Simulation summary

hexagonal CuCNS in P6₃mc | LDA | calculated Eg (direct): 2.253 eV [measured: CuCNS (rhombohedral beta-CuCNS, R3m): smallest direct gap 3.84 eV (film, UV-vis absorption)]
orthorhombic NbWCu₂Rh₂ in Imm2 | TM (remark: doubtful: it includes the strain energy of another functional's geometry) | enthalpy of formation: 0.1 eV atom⁻¹
orthorhombic ordered Ba₀.₂₅Sr₀.₇₅O₂ in Pmm2, sheared by +1.12% between the [001] and [100] axes | TASK | calculated Eg (direct): 4.415 eV
orthorhombic Cs₂CdS₂ in Ibam | MS0 | calculated Eg (direct): 2.963 eV
trigonal TlIrCrO₆ in P312 | r²SCAN (remark: doubtful) | volume: 12 Å³/atom
MnFe2MgN in P4/mmm, +2% biaxial strain in the (001) plane, other dimensions held | LDA+SOC | density of states within about 0.2 eV of the Fermi energy: 0.931 states/eV per atom | largest local magnetic moment (spin contribution): 1.360 Bohr magnetons | largest single-atom μ_orb (magnitude): 0.036 Bohr magnetons
monoclinic TaHfC₂ in C2/m | PET-MAD-S 1.6 (machine-learned potential) | bulk elastic modulus: 237 GPa
trigonal SrSnTeO₆ in P312 | GGA-PBEsol | volume: 15 Å³/atom
CaZnCdWO6 in R3 | HSE | calculated bandgap: 4.4 eV
scheelite strontium tungstate, sheared by +1.5% between the [001] and [100] axes | evGW0@PBEsol | calculated bandgap: 7.1 eV
tetragonal ordered Mg₀.₅Zn₀.₅Ge₀.₅Si₀.₅As₂ in I4̄, +2.4% [110] uniaxial strain | r²SCAN | volume: 23 Å³/atom
monoclinic Ti₂NbVO₈F₂ in Cm | HSE | calculated bandgap: 3.9 eV
orthorhombic PbSnS₂ in Amm2, +1% equibiaxial strain in (001) | evGW@r2SCAN | calculated bandgap: 1.0 eV [measured: unstrained PbSnS2 (Pnma): optical gap 1.05 eV]
YNi4InAl2 in R-3m | GGA-PBEsol | softest optical mode frequency at q = 0 (negative if unstable): 80.17 cm⁻¹
tetragonal CrZn in P4/nmm, magnetic moments in a 90° spiral | LDA | net spin moment: 0.0 μ_B/atom
trigonal TaHf₇N₄ in P3m1 | HSE | enthalpy of formation: -1.3 eV atom⁻¹
monoclinic Cu₄CrTe₃Se in Cm | GGA-PBEsol | enthalpy of formation: 0.0 eV atom⁻¹
R-Nb2O5 in C2/m, +1.2% uniaxial strain along [001] | HSE (remark: doubtful: two programs disagree under PBEsol) | largest Nb–ligand distance in the first coordination shell: 2.260 angstrom
hexagonal Ni₃InSn₂ in P6/mmm | r²SCAN | enthalpy of formation: -0.2 eV atom⁻¹
Cu2HgSnS4 in I-42m, -1% biaxial strain in the (001) plane | r2SCAN-L | volume: 21 Å³/atom
trigonal ordered ZrS₀.₅Se₁.₂₅Te₀.₂₅ in P3m1, +0.75% equibiaxial strain in (0001) | r2SCAN+D3(BJ) | volume: 26 Å³/atom
orthorhombic Rb₂Li₂ZrTe₄ in C222 | PET-MAD-S 1.6+D3(BJ) (machine-learned potential) | bulk elastic modulus: 15 GPa
UPt2In in I4/mmm, +2% biaxial strain in the (001) plane | LDA (VWN) | calculated bandgap: 0.0 eV
Ta2MoO8 in Cmm2 | SCAN | harmonic average of the effective mass of holes over crystal directions: 2.331 m_0